DFT results

N4Sr4Ti [P-1]; HSE06; theoretical Eg: 1.96 eV
CdZn4S5 [R3m]; HSE06; theoretical Eg: 2.75 eV; vs lab value: CdZn4S5 (alloy, F-43m): band gap 3.25 eV (film, 190 nm, optical absorption)